Computed values

RbAsTe2 [No. 160] / DFT (PBEsol) / electron effective mass m* 0.11 m_e
Al2NP [Pmn21], +1.5% biaxial strain in the (001) plane / r2SCAN0 / calculated E_gap 1.98 eV
CdNbNi2 [P4/mmm] / DFT (r2SCAN) (remark: doubtful) / mean carrier speed at the Fermi energy 3.795 10⁵ m/s
Sc2Fe3Ir [R-3m] / hybrid DFT (HSE06) / calculated E_gap 0.00 eV
Al5Ta [No. 8] / SevenNet-l3i5 (machine-learned potential) / cell volume per atom 16.4 Å³ per atom
CuPtW [No. 129] / PET-OMat-S (machine-learned potential) / VRH shear modulus G 85.51 GPa / VRH Young's modulus 226.6 GPa / stiffness matrix element C11 397.4 GPa / stiffness matrix element C12 126.8 GPa / stiffness matrix element C13 159.8 GPa / stiffness matrix element C33 273.9 GPa
SO2 [No. 41] / HSE06+D3(BJ) / cell volume per atom 18.1 Å³ per atom [measured: volume = 18.45 Å³/atom (143 K, diffraction)]
TeO2 [Fdd2], +2% biaxial strain in the (001) plane / r2SCAN+rVV10 / cell volume per atom 15.6 Å³ per atom [measured: unstrained TeO2 (P41212): volume = 14.70 Å³/atom (diffraction)]
CsLiZnS2 [C2/c] / DFT (PBEsol) / cell volume per atom 22.7 Å³ per atom
ZrHfS3Te [No. 156] / HSE03 / calculated E_gap 0.00 eV
MgZn3S2Se2 [R3m] / DFT (PBEsol) (remark: without LO-TO splitting) / highest Γ-point phonon frequency 375 cm^-1
Ni2V [No. 63] / DFT (r2SCAN) (remark: without LO-TO splitting) / highest Γ-point phonon frequency 287 cm^-1
MgSrO2 [No. 152] / DFT (LDA) (remark: doubtful) / reciprocal of the direction-averaged inverse hole effective mass 3.221 m_e
Cs2SbOF5 [No. 107] / hybrid DFT (HSE06) / calculated minimum direct band gap 5.054 eV
Ta2WMoP4 [P-6m2] / SevenNet-l3i5 (machine-learned potential) / lowest q = 0 optical phonon frequency ν_opt (minus sign if imaginary) 87.09 cm^-1
CuLaS2 [No. 156], at 3 GPa / DFT (PBEsol) (remark: without LO-TO splitting) / highest Γ-point phonon frequency 346 cm^-1
Sc2PS [P4/mmm] / TM / calculated E_gap 0.00 eV
AlInO3 [No. 160], -3.6% biaxial strain in the (11-20) plane / PBEsol on HSE06 bands+SOC / isotropically averaged electron mobility μ_e at room temperature 299.2 cm2/V·s / mean electron mobility in the plane of strain at room temperature 284.2 cm2/V·s / electron mobility perpendicular to the strained plane at room temperature 329.3 cm2/V·s
MoTiCN [No. 166], on the lattice of TiNbCN / hybrid DFT (HSE06) / calculated E_gap 0.00 eV
SbP [No. 164] / optB88-vdW / calculated E_gap 0.00 eV
SnAgCsCl6 [No. 149], +6.75% shear strain between [11-20] and [1-100] / r2SCAN0 / calculated E_gap 4.34 eV
InSe [No. 12], -1.5% biaxial strain in the (100) plane / rVV10 (remark: doubtful: it relaxed to a cell whose proportions differ from the given one's by over 8%) / lowest q = 0 optical phonon frequency ν_opt (minus sign if imaginary) 48.20 cm^-1
Ge3Si [No. 51], -3% biaxial strain in the (010) plane / Tersoff (force field) (remark: without LO-TO splitting) / highest Γ-point phonon frequency 461 cm^-1
Mo2Ti2N3 [No. 139] / DFT (r2SCAN) / cell volume per atom 10.7 Å³ per atom
HfTi2N2 [Immm] / DFT (r2SCAN) / room-temperature resistivity 22.4 μΩ cm
SnGe5 [No. 156] / DFT (r2SCAN) / density of electronic states g(E) within roughly 0.2 eV on either side of the Fermi level 0.032 states/eV per atom
MnRu3Ga2 [P-3m1] / DFT (PBEsol) / stiffness matrix element C13 146.6 GPa / stiffness matrix element C33 424.6 GPa / stiffness matrix element C44 108.5 GPa / highest spin moment of any atom 2.625 μ_B / Poisson's ratio from the Hill-averaged bulk and shear moduli 0.287 / v_L (polycrystal) 6.160 km s⁻¹
In3AlP4 [No. 215], -1% uniaxial strain along [111] / DFT (r2SCAN) / cell volume per atom 24.2 Å³ per atom
Pb4CdSe2Te3 [R3m] / DFT (LDA) / electron effective mass m* 0.15 m_e
MoW2Ti2Ta [No. 38] / GAM / density of electronic states g(E) within roughly 0.2 eV on either side of the Fermi level 1.060 states/eV per atom
MgScCu2Ag2 [Imm2] / PET-OMat-S (machine-learned potential) / VRH shear modulus G 33.20 GPa / VRH Young's modulus 88.22 GPa / highest Γ-point phonon frequency of the simulation cell 270.2 cm^-1 / ΔH_mix relative to MgScCu4 (F-43m) and MgScAg4 (F-43m) 28.78 meV/atom / Poisson's ratio from the Hill-averaged bulk and shear moduli 0.329 / v_L (polycrystal) 4.417 km s⁻¹
ZnAuCsSe2 [No. 67] / BEEF-vdW / heat of formation -0.79 eV per atom